rigid-ion Morse (force field) gives ordered Ba0.5Ca0.5TiO3 (#123) (+2.25% uniaxial strain along [100]) an atomic volume of 12.2 A^3/atom.
non-SCC DFTB (tight binding) gives SiO2 (#180) a structural energy difference relative to the P21 form of -2.91 meV per atom.
When unstrained BaRuO3 (3C cubic perovskite, Pm-3m) is measured, the saturation moment per atom is 0.16 μB. DFT-PBE predicts that cubic perovskite BaRuO3 (on the lattice of SrRuO3) has a magnetic moment per atom of 0.31 μB per atom.
DFT-PBE gives ordered GaP0.5As0.5 (#115) (-0.5% biaxial strain in the (100) plane) an effective mass of electrons of 0.05 m0.
EAM (force field) gives W3Ta (#10) (remark: without LO-TO splitting) a top zone-centre optical mode of 219 cm⁻¹.
PBE+D3(BJ) gives ordered W0.5Mo0.5SeTe (#156) (+2.25% biaxial strain in the (0001) plane, other dimensions held) a calculated lowest direct bandgap of 0.994 eV.
DFT-r2SCAN predicts that NbRu2IrO8 (#44) has an E_form of -1.56 eV per atom.
DFT-PBEsol predicts that cubic Ti2C (+1.6% biaxial strain in the (110) plane) has an electronic DOS in a window of about ±0.4 eV centered on the Fermi energy of 0.528 states/eV per atom, a strain energy per atom of 6.393 meV per atom and an average in-plane stress (tensile positive) of 4.956 GPa.
DFT (LDA) gives a sheet of AlGaP2S6 an ionisation energy of 5.25 eV.
DFT-PBEsol predicts that Pb2ZrTiO6 (I4mm) (-2.4% biaxial strain in the (001) plane) (remark: doubtful) has an effective mass of electrons of 0.86 m0.
In experiments on unstrained SnO2 (tetragonal, P42/mnm), the band gap is 3.6 eV. r2SCAN+D3(BJ) gives rutile SnO2 (P42/mnm) (+2.4% biaxial strain in the (110) plane, other dimensions held) a calculated energy band gap of 1.27 eV.
DFT-PBE gives Ta4WNbC6 (#156) an electronic DOS in a window of about ±0.4 eV centered on the Fermi energy of 0.355 states/eV per atom.
In the lab, MnRh2Sn (Fm-3m) shows a saturation moment per atom of 0.775 μB (L2_1). LAK gives Heusler MnRh2Sn (#225) a magnetic moment per atom of 1.26 μB per atom.
DFT-PBE predicts that VNbO4 (#113) (spins alternating (100) planes) has a largest local spin magnetic moment μ_spin of 1.493 Bohr magnetons and a total energy referenced to the ferromagnetically initialised calculation of 148.7 meV per V atom.
DFT-HSE06 gives YLuO3 (#194) a calculated lowest direct bandgap of 4.846 eV.
rVV10 gives VSnSe4 (#10) (-4.5% uniaxial strain along [010], other dimensions held) (remark: doubtful) a strain energy per atom of 13.89 meV per atom.
mBJ predicts that ordered Mg0.4Zn0.6O (#160) (-1% uniaxial strain along [0001]) has an effective mass of electrons of 0.39 m0.
DFT-PBEsol predicts that ordered Mg0.5Zn0.5Se (#156) has a calculated lowest direct bandgap of 1.443 eV.
SevenNet-0 (machine-learned potential) gives Li3SbO4 (#139) an E_form of -1.83 eV per atom.
DFT-PBEsol predicts that tetragonal GeS2 (#122) (-1% biaxial strain in the (110) plane) has a strain along the (110) plane normal of 1.083 %.
Stillinger-Weber (force field) gives ordered ZnTe0.25S0.25Se0.5 (#156) (-2% biaxial strain in the (0001) plane) an atomic volume of 23.2 A^3/atom.
DFT-PBEsol gives ordered Cs0.5Rb0.5Cl (#164) (+3% biaxial strain in the (0001) plane) an ε(0) of 6.3.
DFT-PBEsol gives Ca3SbN (Pm-3m) a bulk elastic modulus of 62 GPa.
SevenNet-l3i5 (machine-learned potential) predicts that Sr2ScNbO6 (P4/mmm) has an atomic volume of 13.8 A^3/atom.